Simulation summary

trigonal silver aluminium sulfide (space group P3m1) by HSE03 => theoretical VBM–CBM gap 2.6 eV; vs measured: AgAlS2 (I-42d): band gap 3.13 eV (single crystal, room-temperature gap)
trigonal ScMn3Pb2 (space group P-3m1) by TM (remark: not the ground state) => theoretical VBM–CBM gap 0.0 eV